According to DFT (PBEsol), orthorhombic GaAlO3 [Pmn21] (+1% (001) biaxial strain, out-of-plane dimension fixed) has a theoretical bandgap energy of 2.46 eV. When GaAlO3 (alloy, R-3c) is measured, the band gap is 6.45 eV (film, XPS energy-loss onset).

According to rev-vdW-DF2, tetragonal CdSnO2 [P4mm] has a lowest optical phonon frequency at Γ (imaginary shown as negative) of 111.6 cm-1.

According to PET-OMat-S (machine-learned potential), orthorhombic Ni2CuAg [Amm2] has a bulk modulus B of 146 GPa.

According to rev-vdW-DF2, LiSbO2 [P4mm] (-1.6% uniaxial strain along [110]) has a theoretical bandgap energy of 1.41 eV.

According to MACE-MPA-0 (machine-learned potential), tetragonal Mn6RuPtN2 [P4/mmm] has a ΔEf of -0.30 eV/atom.

According to r²SCAN+D3(BJ), cubic Si3P4 [I-43d] (remark: doubtful: it includes the strain energy of another functional's geometry) has a ΔEf of 0.02 eV/atom.

According to DFT (PBEsol), wurtzite AlN [P63mc] has a Voigt–Reuss–Hill shear modulus of 119.8 GPa, an aggregate Young's modulus Y (VRH) of 300.1 GPa, a ΔE relative to the B1 phase of -103.6 meV/atom, a ν_VRH of 0.253 and an estimated Vickers hardness (empirical correlation) of 18.09 GPa. Experimentally, AlN (P63mc) has a shear modulus of 131 GPa (ceramic, average over several tests, plate impact tests), a Young's modulus of 320 GPa (295 K, ultrasonic pulse-echo overlap), a Poisson's ratio of 0.237 (ceramic, sintered, 4-6 um grains, 1-2% voids) and a Knoop hardness of 1200 kgf/mm², or 11.77 GPa (ceramic, 100 g load).

At the HSE06 hybrid DFT level, a two-dimensional structure of AlPS4 (in the CrPS4 lattice) shows an ionisation energy of 6.86 eV.

At the DFT (PBE) level, a two-dimensional structure of PbSe (+1.2% equibiaxial in-plane strain) shows an ionisation energy of 4.62 eV.

At the WC level, cubic TaRu2 [Fd-3m] shows a N(E) within ~0.2 eV of EF of 1.224 states/eV per atom.

According to PET-OMAD-S (machine-learned potential), a two-dimensional structure of MoSeTe (+1.5% uniaxial strain along the shortest lattice vector) (remark: without LO-TO splitting) has a highest-frequency Γ mode without LO–TO splitting of 322 cm-1.

According to rev-vdW-DF2, Ge2InSbTe5 [P3m1] has an average volume per atom of 29.8 Å^3/atom.

According to DFT (PBEsol), rhombohedral SnSSe [R3m] (under uniaxial strain of -0.8% in the [1-100] direction) has a total energy per atom referenced to zero strain of 0.325 meV/atom and a longitudinal stress in uniaxial tension (+) or compression (−) of -0.502 GPa.

At the MACE-MPA-0 (machine-learned potential) level, a two-dimensional structure of ordered TaWS2Te1.5Se0.5 shows a ΔEf of -0.61 eV/atom.

According to r2SCAN meta-GGA, orthorhombic ordered Ga0.75Al0.25N [Amm2] has a hole conductivity effective mass (directional harmonic mean) of 0.458 m_e.

At the DFT (PBE) level, Ba2SrPbHf4O12 [I4/mmm] (-1.6% uniaxial strain along [100]) shows a total energy per atom referenced to zero strain of 2.788 meV/atom and a longitudinal stress in uniaxial tension (+) or compression (−) of -3.761 GPa.

At the DFT (PBEsol) level, Pb3Ti2SnO9 [P4mm] (-1.6% biaxial strain in the (001) plane) shows an average volume per atom of 13.2 Å^3/atom.

According to HSE06@PBE, WMo3O12 [Pm] (-0.5% biaxial strain in the (001) plane) has a theoretical minimum direct band gap of 3.765 eV.

At the DFT (PBEsol) level, Ni5In4Sn [Cm] shows a ΔEf of -0.06 eV/atom.

According to AM05, tetragonal BaPd2Bi2 [P4/mmm] has a N(E) within ~0.2 eV of EF of 0.519 states/eV per atom.

According to DFT (PBEsol), trigonal ordered CuIn0.5Ga0.5O2 [P-3m1] (at a pressure of 12 GPa) has an average volume per atom of 11.4 Å^3/atom.

According to DFT (PBEsol), rhombohedral Li2BiNbO6 [R-3] has a conduction-band effective mass of 0.74 m_e.

At the PET-OMat-S (machine-learned potential) level, zinc-blende GaSb [F-43m] (+1.6% uniaxial strain along [001]) shows an average volume per atom of 30.2 Å^3/atom.

At the HSEsol level, a two-dimensional structure of SnO2 shows an ionisation energy of 9.65 eV.